zinc-blende SiGe in F-43m, (110) surface, 11.9 Å film, hydrogen-capped by RPBE => E_vac − E_CBM 3.38 eV
CaMoO4 in I41/a, (001) surface, 5.5 Å film by GGA-PBE => E_vac − E_CBM 3.45 eV
rubidium germanium chloride(100) surface in No. 11, 5.5 Å thick by SCAN => E_vac − E_CBM 2.33 eV
Mg4SiGe in P4/mmm, (101) surface, 10.9 Å film by GGA-PBE => E_vac − E_CBM 2.87 eV
magnesium acetylide(001) surface in No. 139, 8.4 Å thick by r²SCAN => E_vac − E_CBM 4.10 eV
MgI₂O₆ in No. 143, two-dimensional crystal, number of layers: 1 by HSEsol (remark: doubtful) => E_vac − E_CBM 5.73 eV
Ge₄Si(001) surface in No. 12, H-terminated 8.5 Å slab by rev-vdW-DF2 => E_vac − E_CBM 3.23 eV
AlGaMgO₄(112̄0) surface in No. 160, 6.3 Å thick by HSEsol => E_vac − E_CBM 3.32 eV
orthorhombic germanium monosulfide in No. 62, two-dimensional crystal, 2-layer stack by rev-vdW-DF2 => E_vac − E_CBM 3.71 eV; vs experiment: GeS (Pnma): electron affinity 4.11 eV (photoemission ionisation energy minus band gap)
marcasite-type FeSe2 in Pnnm, (010) surface, 17.4 Å film by GGA-PBE (remark: doubtful) => E_vac − E_CBM 4.89 eV
Ge₂Sb₄SeTe₇ in No. 8, two-dimensional crystal, 2-layer stack by r²SCAN+rVV10 (remark: doubtful) => E_vac − E_CBM 5.13 eV
MgHf₂O₅(001) surface in No. 63, 10.5 Å thick by GGA-PBE => E_vac − E_CBM 1.93 eV